DFT results

formula; space group; case; functional; bulk modulus K [GPa]; measured
ordered Sc0.75Ga0.25N; P4/mmm, no. 123; -; DFT (PBE); 195; -
NbScSn4; I422, no. 97; -; PET-OMat-S (machine-learned potential); 61; -
InO6Pb2V; Amm2, no. 38; -; PET-MAD-S 1.6 (machine-learned potential); 76; -
NbSi4W; P4/mmm, no. 123; -; MACE-MPA-0 (machine-learned potential); 246; -
fcc Ni; -; -; SevenNet-l3i5 (machine-learned potential); 216; bulk modulus = 183 GPa (isothermal)
Cd2LiPt; Fm-3m, no. 225; lattice parameters set to LiPtIn2 values; PET-OMAD-S (machine-learned potential); 80; -
Hf2GeSiO8; Cmm2; -; DFT (PBEsol); 229; -
Y2RhZn; P4/mmm; -; MACE-MPA-0 (machine-learned potential); 79; -
ordered GaTe0.25Se0.25S0.5; Pm, no. 6; -; DFT-LDA; 27; -
Pb2CdTe3; P-3m1; -; MACE-MPA-0 (machine-learned potential); 41; -
GeHfO12Si4; C2, no. 5; -; MACE-MPA-0+D3(BJ) (machine-learned potential); 30; -
PRh2; Fm-3m, no. 225; -; MACE-MPA-0 (machine-learned potential); 234; -
CoIrSi2; P21, no. 4; -; PET-OMat-S (machine-learned potential); 234; -
Ti2C; Fd-3m; -; GFN1-xTB (tight binding); 208; -
CsCl-type IrLu; -; -; SevenNet-0 (machine-learned potential); 151; -
ordered AlP0.8As0.2; I-4m2, no. 119; -; PET-OMAD-S (machine-learned potential); 80; -
ordered Sn0.5Ge0.25Si0.25O2; C2/m, no. 12; -; SevenNet-l3i5 (machine-learned potential); 183; -
B2 CsF; -; -; PET-OMat-S+D3(BJ) (machine-learned potential); 28; CsF (NaCl structure, Fm-3m): bulk modulus = 23.5 GPa (298 K, adiabatic)
Ga3P2Sb; P3m1, no. 156; -; MACE-MPA-0 (machine-learned potential); 65; -
AlO3Sc; C2/m, no. 12; -; rigid-ion Morse (force field); 192; AlO3Sc (orthorhombic perovskite, Pnma): bulk modulus = 232 GPa (298 K)
CdFeO2; P4/mmm; on the lattice of MgCdO2; PET-OMat-S (machine-learned potential); 149; -
CuAu-I ordered In0.5Ga0.5As; P-4m2, no. 115; -; DFT (PBEsol); 63; -
AuSSbSe; R3m, no. 160; -; PBE+D3; 46; -
AgCu2Rh; Pmm2, no. 25; -; PET-OMat-S (machine-learned potential); 138; -
alpha-Li2O; -; -; PBE+D4; 82; bulk modulus = 75 GPa (antifluorite (alpha), powder XRD under pressure)
HfNb3Si4; Pm; -; PET-OMat-S (machine-learned potential); 178; -
KNb2O6Sc; P4/mmm, no. 123; -; DFT (PBE); 180; -
AlLaTe3; P3m1, no. 156; -; PBE+D3(BJ); 29; -
fcc Pt; -; -; DFT (PBEsol); 293; bulk modulus = 280 GPa (isothermal)
B2 AuMg; Pm-3m; -; SevenNet-l3i5 (machine-learned potential); 85; -
Ge2Pd2PtZr; P2/m, no. 10; -; PET-OMAD-S (machine-learned potential); 146; -
B2 CsI; -; -; MS2; 12; bulk modulus = 12.9 GPa (CsCl structure, 298 K, from single-crystal elastic constants)